Calculated properties

trigonal CV2 (#164)
functional: PBEsol
enthalpy of formation: -0.53 eV/atom
measured: CV2 (phase not stated): formation enthalpy -147.5 kJ/mol (298 K)

monoclinic Y2HfZrO7 (#8)
functional: MACE-MPA-0 (machine-learned potential)
enthalpy of formation: -3.54 eV/atom

ferroelectric sodium nitrite, uniaxial strain ∥ [010]: +1.6%
functional: LDA
remark: without LO-TO splitting
top zone-centre optical mode: 1364 cm-1
measured: unstrained NaNO2 (ferroelectric, Imm2): highest zone-centre phonon 1320 cm⁻¹ (298 K, A1 internal mode nu1, only TO modes listed)

cubic PdMn (#221), at 10 gigapascals
functional: PBEsol
average volume per atom: 13.7 Å^3/atom
measured: PdMn (Pm-3m) at ambient pressure: volume 15.63 Å³/atom (diffraction)

VHf2NbO8 (Cmm2)
functional: PBE
net magnetization: 0.17 μ_B/atom

monoclinic InAl3As4 (#6), at the lattice parameters of GaAl3As4
functional: PBE
⟨d_NN⟩: 2.458 angstrom
average distance from the In site to its 4 nearest neighbors: 2.592 angstrom

orthorhombic Cu2AlGaO4 (#44)
functional: r²SCAN
remark: doubtful
harmonic average of the effective mass of holes over crystal directions: 2.157 m0

tetragonal InHgO (#123)
functional: LDA
enthalpy of formation: -0.35 eV/atom

tetragonal K5ClBr4 (#139)
functional: PBE
D_calc: 2.487 g/cc
⟨d_NN⟩: 3.283 angstrom
unit-cell parameter a: 4.705 angstrom
unit-cell edge length c: 33.22 angstrom
average distance from the K site to its 6 nearest neighbors: 3.325 angstrom

Hf2WVO8 (C2/m), -3% biaxial strain in the (001) plane
functional: PBE
average volume per atom: 11.7 Å^3/atom

beta-TiBr3 (P63/mcm)
functional: PBE+D3(BJ)
remark: doubtful
density of states within about 0.2 eV of the Fermi energy: 0.640 states/eV per atom
DOS spin polarization near E_F: 65.48 %

Li2ZnTiH8 (P-1)
functional: PBE0
calculated direct gap E_g,dir: 3.139 eV

monoclinic NaTiSi2O6 (#15), uniaxial strain ∥ [100]: +0.75%
functional: PBE
maximum local spin moment: 0.836 Bohr magnetons
energy relative to the unstrained structure: 0.245 meV per atom
tension-positive uniaxial stress: 1.143 GPa

CoAuAg2 (Pmm2), spins alternating (001) planes
functional: LDA
remark: doubtful: it includes the strain energy of another functional's geometry
total energy with respect to the ferromagnetically initialised solution: 8.86 meV per Co atom

tetragonal Pb2HfTiO6 (#99)
functional: PBE
lowest ω_opt(Γ) (< 0 if imaginary): -62.77 cm-1
average high-frequency dielectric constant: 6.448
directionally averaged long-wavelength refractive index: 2.539
n_e − n_o: -0.095

rhombohedral InAlO3 (#161)
functional: PBE
low-frequency dielectric constant: 14.2